According to r²SCAN+rVV10, Hg3In2Se5I2 (P1) has an electron density-of-states effective mass of 0.14 m_0, an effective electron mass mn* in the direction of lowest mass of 0.15 m_0, a heaviest principal electron mass of 0.16 m_0, an energy of the next band above the CBM at the same k-point, relative to the CBM of 2.15 eV, a hole DOS mass of 1.86 m_0 and an effective hole mass mh* along the direction of smallest mass of 0.74 m_0.
At the r²SCAN level, Sc2ZrNbN4 (P4/mmm) shows a mass per unit volume of 6.07 g/cc, an energy relative to competing phases of 94 meV per atom, a cohesive energy (E_coh) of 6.81 eV/atom and a DOS at EF of 0.30 per eV per atom.
According to r²SCAN, ZrGeSb (P4/nmm) has a magnetization M of 0.00 Bohr magnetons per atom.
At the r²SCAN level, hexagonal SrGaGe (P-6m2, No. 187) shows a mass per unit volume of 5.14 g/cc, an energy relative to competing phases of 21 meV per atom, a cohesive energy (E_coh) of 3.45 eV/atom and a DOS at EF of 0.34 per eV per atom.
According to PBEsol, quasi-harmonic to first order, rhombohedral SmPaC2 (R-3m, No. 166) has a PBEsol coefficient of linear thermal expansion (CLTE) at room temperature, averaged over the three axes of 6.8 ×10⁻⁶ K⁻¹, an average linear thermal expansion coefficient from 300 to 1000 K calculated with PBEsol of 7.2 ×10⁻⁶ K⁻¹, an average Grüneisen parameter at room temperature (PBEsol) of 1.37 and a thermal pressure coefficient αK_T at room temperature (PBEsol) of 3.01 MPa/K.
At the B3LYP level, CuCl (F-43m) shows a computed band gap Eg of 2.57 eV. Measurements on it find a band gap of 3.4 eV.
According to r²SCAN, tetragonal strontium molybdate has a static dielectric constant of 9.2. When SrMoO4 (I41/a) is measured, the static permittivity is 9.49 (ceramic, microwave frequency).
At the r²SCAN+rVV10 level, BaRhH2 (P3121) shows a magnetization M of 0.00 Bohr magnetons per atom.